First-principles data

| Crystal | Symmetry | System | Functional | Remark | Result | experimental value |
|---|---|---|---|---|---|---|
| TiGaN | P4/mmm, #123 | - | r2SCAN | - | volumetric mass density 5.44 g/cm^3; formation energy with respect to competing phases 222 meV per atom; energy of cohesion 5.18 eV atom⁻¹; DOS at EF 0.38 per eV per atom | - |
| Ti₅As₂ | C2/m, #12 | - | r2SCAN+rVV10 | - | formation energy from the elements -0.80 eV atom⁻¹ | - |
| TiPd₂TlO₅ | Imma, #74 | - | r2SCAN | - | cell volume per atom 12.7 A^3/atom | - |
| CdGdRbSe₃ | Cmcm, #63 | - | r2SCAN+rVV10 | - | formation energy from the elements -1.56 eV atom⁻¹ | - |
| BiPb₂TlO₄ | Pmn2₁, #31 | - | r2SCAN+rVV10 | - | magnetic moment 0.00 Bohr magnetons per atom | - |
| Mo₂AlFeNa₂O₁₀ | P1̄, #2 | - | r2SCAN+U | - | maximum on-site magnetic moment 2.61 μB; μ_0M_s 0.00 T; E(lowest non-FM order) − E(FM) -2 meV per magnetic atom | - |
| Co₇FeLi₈Ge₈ | P4̄m2, #115 | - | r2SCAN | - | elastic shear modulus 29 GPa; Young's modulus E 73 GPa | - |
| Co₂Fe₃ | R3̄m, #166 | double counting: fixed, kelvin: 600 | r2SCAN+DMFT at 600 K with a fixed double counting, paramagnetic | - | DMFT gap in the paramagnetic phase 0.0 eV; maximum single-axis long-lived local moment of the paramagnetic phase from DMFT 2.17 μB; largest DMFT instantaneous on-site magnetic moment (z component) 2.54 μB | - |
| Ni₄NbTi₅ | P4/m, #83 | (100)-oriented surface, treated as non-magnetic | r2SCAN | - | surface formation energy 2.28 J m⁻² | - |
| TiP3N6 | C2/c | - | r2SCAN+rVV10 | - | cell volume per atom 11.2 A^3/atom | - |
| Au₃YO₆ | P2₁/c, #14 | - | r2SCAN | - | cell volume per atom 13.1 A^3/atom | - |
| LiSiBO₄ | R3, #146 | - | r2SCAN | - | magnetic moment 0.00 Bohr magnetons per atom | - |
| TiAlScSrO₆ | R3, #146 | - | DD-r2SCANH with spin-orbit coupling | - | Eg^dir − Eg (DD-r2SCANH) 0.00 eV | - |
| Sc₄As₂S₃ | P1̄, #2 | - | r2SCAN+rVV10 | - | volumetric mass density 3.76 g/cm^3; formation energy with respect to competing phases 40 meV per atom; energy of cohesion 5.48 eV atom⁻¹; DOS at EF 0.01 per eV per atom | - |
| K3Tc2O4F3 | I4/mmm | (001) surface | r2SCAN | - | ionization energy 1.55 eV | - |
| Ta₃InN₆ | Amm2, #38 | treated as non-magnetic | r2SCAN | - | formation energy from the elements -0.99 eV atom⁻¹ | - |
| carbon dioxide | Pa3̄, #205 | (110)-oriented surface | r2SCAN+rVV10 | - | surface formation energy 0.15 J m⁻² | - |
| Cs6GaSb3 | P21/m | - | r2SCAN+rVV10 | - | volumetric mass density 4.73 g/cm^3; formation energy with respect to competing phases -58 meV per atom; energy of cohesion 2.24 eV atom⁻¹ | - |
| BaBiSnF7 | P21/c | - | r2SCAN | - | magnetic moment 0.00 Bohr magnetons per atom | - |
| In₃Co₃P₄ | P1, #1 | - | r2SCAN+rVV10 | the magnetic order is undecided | magnetic moment 0.03 Bohr magnetons per atom | - |
| InZnSbTe | R3̄m, #166 | (0001)-oriented surface | r2SCAN+rVV10 | - | surface formation energy 0.22 J m⁻² | - |
| RhZrSbSe5 | Pm | - | r2SCAN+rVV10 | - | cell volume per atom 23.6 A^3/atom | - |
| AgTlF₄ | I4₁/a, #88 | - | GW (G₀W₀@HSE06) | - | calculated bandgap energy 2.24 eV | - |
| Sc₄B₃Bi | P3, #143 | - | r2SCAN | - | volumetric mass density 5.23 g/cm^3; formation energy with respect to competing phases 94 meV per atom; energy of cohesion 5.28 eV atom⁻¹; DOS at EF 0.49 per eV per atom | - |
| AlB2-type ScB2 | P6/mmm | - | r2SCAN | - | compression modulus 196 GPa | bulk modulus = 196 GPa (powder, high-pressure X-ray diffraction) |
| TaZrInN₄ | P4₁, #76 | - | r2SCAN | - | calculated bandgap energy 0.98 eV | - |
| Ba₂SiSb₆ | C2/c, #15 | - | r2SCAN | - | cell volume per atom 37.9 A^3/atom | - |
| Mn₃Hg₂O₈ | C2/m, #12 | - | r2SCAN+U | - | compression modulus 145 GPa | - |
| BeCo₂ | Pnma, #62 | (203)-oriented surface | r2SCAN | - | work function φ 4.32 eV | - |
| CsCl-type NiHf | - | - | r2SCAN | - | volumetric mass density 12.48 g/cm^3; energy of cohesion 5.89 eV atom⁻¹; DOS at EF 0.786 per eV per atom | - |
| Cd₂O₂HF | C2/m, #12 | - | r2SCAN+rVV10 | - | magnetic moment 0.00 Bohr magnetons per atom | - |
| Ti₂GeO₅ | P2₁/c, #14 | - | r2SCAN+U | - | volumetric mass density 4.39 g/cm^3; formation energy with respect to competing phases 34 meV per atom | - |